{"compound": "CrMnTe2", "space_group": "Pmma", "system": "started as Pmma", "method": "PBE", "near-Fermi-level density of states (DOS, window half-width ≈ 0.2 eV) [states/eV per atom]": 0.580, "spin polarisation near the Fermi level [%]": 7.82, "maximum spin magnetic moment on a single atom [μ_B]": 3.853}
{"compound": "ReO3", "space_group": "P6322", "method": "PBE", "lowest zone-centre optic mode frequency (negative when imaginary) [1/cm]": 205.6}
{"compound": "trigonal ordered In0.75Ga0.25Se", "space_group": "P3m1", "method": "PET-OMAD-S+D3(BJ) (machine-learned potential)", "polycrystalline shear modulus in the Voigt-Reuss-Hill approximation [GPa]": 15.57, "VRH-averaged elastic modulus E [GPa]": 40.80, "second-order elastic constant C11 [GPa]": 72.41, "second-order elastic constant C12 [GPa]": 28.21, "second-order elastic constant C13 [GPa]": 17.37, "second-order elastic constant C33 [GPa]": 56.97}
{"compound": "rutile-type zirconium(IV) oxide", "system": "on the lattice of SnO2", "method": "CHGNet 0.3.0 (machine-learned potential)", "remark": "without LO-TO splitting", "highest-frequency Γ mode without LO–TO splitting [1/cm]": 806, "measured": "unstrained ZrO2 (monoclinic, P21/c): highest zone-centre phonon = 753 cm⁻¹ (powder, Raman spectroscopy)"}
{"compound": "monoclinic Cu3Ni2", "space_group": "C2/m", "system": "-1.5% biaxial strain in the (001) plane", "method": "r2SCAN", "elastic strain energy [meV per atom]": 4.487, "mean biaxial stress (tension positive) [GPa]": -4.199}
{"compound": "MgZnO2", "space_group": "P3m1", "system": "P3m1 order with 12% unlike pairs", "method": "PBE+U", "remark": "doubtful: it includes the strain energy of another functional's geometry", "energy measured from that of the P3m1 ordering with an unlike-pair fraction of 25% [meV per atom]": 1.202}
{"compound": "cubic InKAg2F6", "space_group": "Fm-3m", "method": "r2SCAN", "crystallographic density D_x [g/cm3]": 4.568, "average nearest-neighbor distance [Å]": 2.307, "unit-cell parameter a [Å]": 8.893, "average Ag-site bond length (12 nearest neighbors) [Å]": 3.149}
{"compound": "monoclinic SbVBr8", "space_group": "P2", "system": "-4.5% biaxial strain in the (010) plane, other dimensions held", "method": "PBE+D3(BJ)", "average nearest-neighbor distance [Å]": 2.470, "minimum distance from V to its nearest neighbors [Å]": 2.312, "longest V bond length in the first coordination shell [Å]": 2.598}
{"compound": "tetragonal CuPt2Fe", "space_group": "P4/mmm", "method": "PBEsol", "remark": "not the ground state", "crystallographic density D_x [g/cm3]": 15.74, "average nearest-neighbor distance [Å]": 2.632, "unit-cell parameter a [Å]": 3.897, "unit-cell edge length c [Å]": 3.539, "average Cu-site bond length (12 nearest neighbors) [Å]": 2.674, "measured": "density = 15.6 g/cm³ (tulameenite, calculated from lattice constants, X-ray cell), a = 3.891, c = 3.577 Å (tulameenite)"}
{"compound": "cubic PbLiH3", "space_group": "Pm-3m", "method": "PET-MAD-S 1.6 (machine-learned potential)", "polycrystalline shear modulus in the Voigt-Reuss-Hill approximation [GPa]": 31.81, "VRH-averaged elastic modulus E [GPa]": 78.08, "second-order elastic constant C11 [GPa]": 94.66, "second-order elastic constant C12 [GPa]": 24.27, "second-order elastic constant C44 [GPa]": 29.73, "Poisson's ratio (Voigt–Reuss–Hill average)": 0.227}
{"compound": "In2GaPAs2", "space_group": "P3m1", "method": "r2SCAN", "atomic volume [A^3/atom]": 25.7}
{"compound": "orthorhombic ordered Zr0.5Ti0.5O2", "space_group": "Pmn21", "system": "-1% biaxial strain in the (001) plane", "method": "PBE", "m_e* [m_0]": 0.98}
{"compound": "rhombohedral Al2CS", "space_group": "R3m", "system": "-1% biaxial strain in the (0001) plane", "method": "PBE", "(0001) out-of-plane strain [%]": 0.425}
{"compound": "wurtzite gallium monoarsenide", "system": "-2.4% biaxial strain in the (0001) plane", "method": "Tersoff (force field)", "remark": "without LO-TO splitting", "highest-frequency Γ mode without LO–TO splitting [1/cm]": 363, "measured": "GaAs (P63mc): highest zone-centre phonon = 267 cm⁻¹ (nanostructure, Raman scattering at room temperature)"}
{"compound": "hexagonal ordered Ba0.5Sr0.5MnO3", "space_group": "P-6m2", "system": "no spin", "method": "PBE", "unit-cell parameter a [Å]": 5.617, "unit-cell edge length c [Å]": 4.769, "crystallographic density D_x [g/cm3]": 5.490, "average nearest-neighbor distance [Å]": 2.075}
{"compound": "PbCd2SeTe2", "space_group": "Imm2", "system": "at 6 GPa", "method": "HSE06@PBE", "calculated electronic band gap [eV]": 1.40}
{"compound": "gray tin (elemental tin)", "system": "at 6 GPa", "method": "LDA", "unit-cell parameter a [Å]": 6.258, "crystallographic density D_x [g/cm3]": 6.435, "average nearest-neighbor distance [Å]": 2.710, "minimum distance from Sn to its nearest neighbors [Å]": 2.710, "longest Sn bond length in the first coordination shell [Å]": 2.710, "volumetric change [%]": -9.804, "measured": "Sn (alpha, Fd-3m) at ambient pressure: a = 6.489 Å; Sn (grey tin, Fd-3m) at ambient pressure: density = 5.75 g/cm³ (293 K)"}
{"compound": "trigonal MoSTe", "space_group": "P-3m1", "method": "PBE+D3(BJ)", "unit-cell parameter a [Å]": 3.315, "unit-cell edge length c [Å]": 12.90, "crystallographic density D_x [g/cm3]": 6.916, "average nearest-neighbor distance [Å]": 2.513}
{"compound": "PtPdNi2Ge4", "space_group": "Pm", "system": "+2% biaxial strain in the (001) plane", "method": "PET-OMat-S (machine-learned potential)", "elastic strain energy [meV per atom]": 5.985, "mean biaxial stress (tension positive) [GPa]": 2.988}
{"compound": "tetragonal Cr2As", "space_group": "P4/nmm", "system": "-2% biaxial strain in the (001) plane", "method": "r2SCAN", "remark": "doubtful", "near-Fermi-level density of states (DOS, window half-width ≈ 0.4 eV) [states/eV per atom]": 0.710, "maximum spin magnetic moment on a single atom [μ_B]": 2.128, "measured": "unstrained Cr2As (P4/nmm): ordered moment = 0.4 μB (for Cr, neutron diffraction)"}
{"compound": "19H-carborundum", "system": "+2.4% biaxial strain in the (0001) plane", "method": "GFN1-xTB (tight binding)", "hole eff. mass (directional harmonic avg.) [m_0]": 0.775, "measured": "unstrained SiC (4H, P63mc): hole mass = 1 m_e (density-of-states)"}
{"compound": "orthorhombic caustic soda", "method": "CHGNet 0.3.0 (machine-learned potential)", "atomic volume [A^3/atom]": 11.3, "measured": "NaOH (P21/m): volume = 10.98 Å³/atom (diffraction)"}
{"compound": "monoclinic Ga3Sc2Y3N8", "space_group": "Cm", "method": "r2SCAN+rVV10", "m_e* [m_0]": 0.67}
{"compound": "cubic FeNi", "space_group": "Pm-3m", "method": "LDA", "remark": "without LO-TO splitting", "highest-frequency Γ mode without LO–TO splitting [1/cm]": 213}
{"compound": "cubic AgNaO", "space_group": "F-43m", "system": "+1% biaxial strain in the (001) plane", "method": "PBEsol", "elastic strain energy [meV per atom]": 1.168, "mean biaxial stress (tension positive) [GPa]": 1.459}
{"compound": "rhombohedral lanthanum aluminium oxide", "system": "at 3 GPa", "method": "PBEsol", "volumetric change [%]": -1.469}
{"compound": "monoclinic Ga3GdO6", "space_group": "Cm", "system": "on the lattice of InGa3O6", "method": "PBEsol", "hole eff. mass (directional harmonic avg.) [m_0]": 1.294, "maximum spin magnetic moment on a single atom [μ_B]": 6.765}
{"compound": "LaYAl2O6", "space_group": "Imm2", "system": "+1.8% shear strain between [001] and [100]", "method": "TPSS", "calculated electronic band gap [eV]": 4.27}
{"compound": "InAlSe3", "space_group": "C2/m", "system": "+3% uniaxial strain along [100]", "method": "SevenNet-0 (machine-learned potential)", "elastic strain energy [meV per atom]": 1.694, "uniaxial stress σ (positive in tension) [GPa]": 0.758}
{"compound": "WTeSe", "system": "sheet, +1.5% biaxial strain in its plane", "method": "LDA", "EA [eV]": 3.82}
{"compound": "hexagonal ZrCa3CAs2", "space_group": "P-6m2", "method": "MACE-MPA-0 (machine-learned potential)", "remark": "without LO-TO splitting", "highest-frequency Γ mode without LO–TO splitting [1/cm]": 387}
{"compound": "monoclinic InBiP2", "space_group": "Cm", "method": "PET-OMat-S (machine-learned potential)", "atomic volume [A^3/atom]": 26.9}